| Crystal | Space group | System | Method | Remark | Result | observed |
|---|---|---|---|---|---|---|
| Mg4Zn3O7 | #160 | at 2 GPa | PBE | - | directionally averaged hole effective mass (harmonic mean) 1.228 m_e | - |
| BaSrZr2O6 | Cmcm | +1.6% biaxial strain in the (001) plane, other dimensions held | PBE | - | effective mass of electrons 0.62 m_e | - |
| TaNb3C4 | #65 | (001) in-plane biaxial strain of -2% | PBE | - | largest C–ligand distance in the first coordination shell 2.241 Å; lattice strain perpendicular to the (001) planes 1.224 % | - |
| Co3Ag3Al2 | #69 | - | MACE-MPA-0 (machine-learned potential) | - | polycrystalline shear modulus in the Voigt-Reuss-Hill approximation 53.45 GPa; polycrystalline Young's modulus (Hill) 140.5 GPa | - |
| trigonal Te | - | strained +1.5% in shear between [1-100] and [11-20] | r²SCAN+D4 | - | strain energy per atom 0.266 meV/atom; shearing stress 0.165 GPa | - |
| W2TeO9 | #65 | - | PET-OMat-S (machine-learned potential) | - | B_0 157 GPa | - |
| SnGeSi2O8 | #71 | -1% strain applied along the [100] axis | r2SCAN | - | computed smallest direct gap 3.418 eV | - |
| 2H-GaSb | - | - | PET-OMAD-S (machine-learned potential) | - | B_0 48 GPa | GaSb (F-43m): bulk modulus = 56.35 GPa (298 K, ultrasonic wave velocities) |
| Be5ZnO6 | #8 | - | AM05 | - | computed energy band gap 4.6 eV | - |
| AlNbO4 | #31 | - | MACE-MPA-0 (machine-learned potential) | without LO-TO splitting | ω_max(Γ) 988 cm-1 | - |
| TaWC2 | P4/mmm | +2.4% biaxial strain in the (100) plane | r2SCAN | - | c 4.538 Å; ρ 14.52 g/cc; mean NN distance 2.215 Å; minimum distance from C to its nearest neighbors 2.215 Å; largest C–ligand distance in the first coordination shell 2.269 Å; lattice strain perpendicular to the (100) planes -1.604 % | - |
| SnGe4Se5 | #8 | - | MACE-MPA-0 (machine-learned potential) | without LO-TO splitting | ω_max(Γ) 181 cm-1 | - |
| Ba2ZrPbO6 | #123 | - | SevenNet-l3i5 (machine-learned potential) | - | mean atomic volume 16 A^3/atom | - |
| Sr2H3I | #164 | +2% strain applied along the [1-100] axis | GW (G0W0 from PBE) | - | computed energy band gap 3.7 eV | - |
| MnCo | #166 | -1% strain applied along the [11-20] axis | MEAM (force field) | - | strain energy per atom 0.659 meV/atom; uniaxial stress (+ tensile, − compressive) -1.861 GPa | - |
| ZrTi3N4 | #65 | +1.6% (001) biaxial strain, out-of-plane dimension fixed | r2SCAN | - | near-Fermi-level density of states (DOS, window half-width ≈ 0.2 eV) 0.432 states/eV per atom; strain energy per atom 10.38 meV/atom; average in-plane stress (tensile positive) 10.11 GPa | - |